Simulation summary

Ta2SiTe4 (P21/c) was studied in DFT-HSE06, where its calculated direct band gap equals 0.53 eV and its calculated energy gap including spin-orbit interaction equals 0.22 eV.

CaTa2O6 (Pbcn) was studied in DFT-HSE06, where its calculated direct band gap equals 6.08 eV, its calculated energy gap including spin-orbit interaction equals 6.02 eV, its volumetric mass density equals 7.23 g/cm³ and its energy above the convex hull of competing phases equals 20 meV atom⁻¹. In the lab, CaTa2O6 (phase not stated) shows a band gap of 4.0 eV.

TlPO4 (I41/amd) was studied in DFT-HSE06, where its calculated direct band gap equals 3.01 eV and its calculated energy gap including spin-orbit interaction equals 2.99 eV.

Y2Te3 (Ia-3) was studied in DFT-HSE06, where its calculated direct band gap equals 1.84 eV and its calculated energy gap including spin-orbit interaction equals 1.61 eV.

Y2ScIrS6 (P21/c) was studied in DFT-HSE06, where its calculated direct band gap equals 1.97 eV.

Within HSE06+D3, LiHgCdInS4 (P-1) is found to have a calculated direct band gap of 2.44 eV and a volumetric mass density of 5.19 g/cm³.

Within HSEsol, BeCu2SiTe4 (I-42m) is found to have a calculated direct band gap of 1.11 eV, a volumetric mass density of 5.72 g/cm³ and an energy above the convex hull of competing phases of 16 meV atom⁻¹.

Co2CaO4 (I41/a) was studied in r²SCAN+U, where its calculated direct band gap equals 1.77 eV.

Within DFT-HSE06, ZnIn2GeN4 (I-42m) is found to have a calculated direct band gap of 1.54 eV and a calculated energy gap including spin-orbit interaction of 1.53 eV.

Within DFT-HSE06, NaPO3 (C2/c) is found to have a calculated direct band gap of 7.06 eV.

Within DFT-HSE06, Nb7LaO12 (P21/c) is found to have a calculated direct band gap of 1.21 eV and a calculated energy gap including spin-orbit interaction of 1.20 eV.

Within DFT-HSE06, ZrGa2Se4 (P63/mmc) is found to have a calculated direct band gap of 1.88 eV, a calculated energy gap including spin-orbit interaction of 1.02 eV, a volumetric mass density of 4.61 g/cm³ and an energy above the convex hull of competing phases of 1 meV atom⁻¹.

GaAgOS (P21/c) was studied in DFT-HSE06, where its calculated direct band gap equals 2.07 eV.

Zn6As3Br2Cl (I212121) was studied in DFT-r2SCAN, where its calculated direct band gap equals 1.82 eV and its calculated energy gap including spin-orbit interaction equals 1.69 eV.

Within HSEsol, Al2Zn2Se5 (P21) is found to have a calculated direct band gap of 3.04 eV, a volumetric mass density of 4.57 g/cm³ and an energy above the convex hull of competing phases of 29 meV atom⁻¹.

TaHfLaO6 (Pna21) was studied in DFT-HSE06, where its calculated direct band gap equals 5.76 eV, its volumetric mass density equals 8.21 g/cm³ and its energy above the convex hull of competing phases equals -4 meV atom⁻¹.

Be5Hg2Mg3F20 (Fddd) was studied in DFT-HSE06, where its calculated direct band gap equals 6.00 eV.

Within DFT-HSE06, CdZnNH2F3 (Cmc21) is found to have a calculated direct band gap of 4.12 eV, a calculated energy gap including spin-orbit interaction of 4.09 eV, a volumetric mass density of 4.12 g/cm³ and an energy above the convex hull of competing phases of 33 meV atom⁻¹.

Within DFT-HSE06, V2CeCaO8 (I-4m2) is found to have a calculated direct band gap of 3.35 eV, a volumetric mass density of 4.18 g/cm³ and an energy above the convex hull of competing phases of -37 meV atom⁻¹.

RuRbF4 (Amm2) was studied in DFT-HSE06, where its calculated direct band gap equals 2.28 eV.

Within DFT-HSE06, Ca3GaN3 (P63/m) is found to have a calculated direct band gap of 2.15 eV.

SnHgAg2Te2S2 (C2) was studied in DFT-HSE06, where its calculated direct band gap equals 0.65 eV.

Within DFT-HSE06, luzonite-type Ga3InN4 is found to have a calculated direct band gap of 2.16 eV, a volumetric mass density of 6.40 g/cm³ and an energy above the convex hull of competing phases of 74 meV atom⁻¹. Experiment gives In0.25Ga0.75N (alloy, wurtzite, P63mc) a band gap of 2.71 eV (film, spectroscopic ellipsometry).

Within r²SCAN+U, Fe2SiO4 olivine is found to have a calculated direct band gap of 2.57 eV.